cubic KBa2AlO4 (No. 198) / HSE06 hybrid DFT / calculated direct band gap 5.06 eV
tetragonal Zn16Ge7Te32 (No. 111), spin polarization neglected / r2SCAN+rVV10 / calculated direct band gap 0.73 eV
trigonal Li2Mg3SnP4 (No. 164) / HSE06 hybrid DFT / calculated direct band gap 0.78 eV / calculated fundamental gap including spin–orbit effects 0.77 eV
orthorhombic CsTbTeI2 (No. 62) / HSE06 hybrid DFT (remark: 4f levels left out) / calculated direct band gap 2.76 eV
RaPbS2 (P21/c) / HSE06 hybrid DFT / calculated direct band gap 2.49 eV
NaLa2Sb3O11 (Pn-3) / HSE06 hybrid DFT / calculated direct band gap 2.69 eV
triclinic CuAl3O6 (No. 2) / HSE06 hybrid DFT / calculated direct band gap 2.84 eV
orthorhombic K2Ag(HF2)I2 (No. 20) / HSE06 hybrid DFT / calculated direct band gap 3.79 eV / calculated fundamental gap including spin–orbit effects 3.50 eV
rhombohedral LaLuO3 (lanthanum lutetium oxide) (No. 148), spin polarization neglected / HSE06 hybrid DFT / calculated direct band gap 4.76 eV / calculated density 7.47 g/cm^3 [experiment: LaLuO3 (Pnma): optical gap 5.6 eV (at an unstated temperature, on a single crystal)]
M'-lutetium tantalate / HSE06 hybrid DFT / calculated direct band gap 6.11 eV
monoclinic Li22Be10O21 (No. 5) / r2SCAN meta-GGA / calculated direct band gap 6.32 eV
monoclinic Ti2SnO6 (No. 12) / HSE06 hybrid DFT / calculated direct band gap 4.10 eV / calculated fundamental gap including spin–orbit effects 4.02 eV / calculated density 4.93 g/cm^3 / decomposition energy ΔE_d (compound minus competing phases) 57 meV atom⁻¹
cubic Sr4Al6O13 (No. 217) / HSE06 hybrid DFT / calculated direct band gap 4.96 eV
tetragonal ordered Ba0.5Sr0.5F2 (No. 123) / HSE06 hybrid DFT / calculated direct band gap 8.75 eV
YInNHS2 (R-3m) / HSEsol / calculated direct band gap 3.57 eV / calculated fundamental gap including spin–orbit effects 3.05 eV / calculated density 4.35 g/cm^3 / decomposition energy ΔE_d (compound minus competing phases) 71 meV atom⁻¹
trigonal Na4BaSrO4 (No. 164) / HSE06 hybrid DFT / calculated direct band gap 4.30 eV / calculated fundamental gap including spin–orbit effects 4.23 eV
orthorhombic KCuO (No. 73) / HSE06 hybrid DFT / calculated direct band gap 3.35 eV / calculated density 3.30 g/cm^3 [experiment: KCuO (KAgO type, I-4m2): density 3.27 g/cm³ (directly measured density)]
tetragonal AgInTe2 (silver indium telluride) (No. 122) / HSE06 hybrid DFT / calculated direct band gap 0.98 eV [experiment: smallest direct gap 1.12 eV (300 K, absorption)]
trigonal CaAs2O6 (No. 162) / HSE06 hybrid DFT / calculated direct band gap 6.01 eV / calculated fundamental gap including spin–orbit effects 5.71 eV
tetragonal Ba2Cu3O6 (No. 90) / HSE06 hybrid DFT / calculated direct band gap 1.86 eV
tetragonal CsLiWSe4 (No. 82) / r2SCAN+rVV10 / calculated direct band gap 1.79 eV
monoclinic LaB3O6 (lanthanum metaborate) (No. 15) / HSE06 hybrid DFT / calculated direct band gap 7.41 eV / calculated fundamental gap including spin–orbit effects 7.42 eV
monoclinic LiAl5Te8 (No. 5) / HSE06 hybrid DFT / calculated direct band gap 1.88 eV / calculated fundamental gap including spin–orbit effects 1.67 eV
triclinic Si3O5 (No. 1) / r2SCAN+U / calculated direct band gap 5.60 eV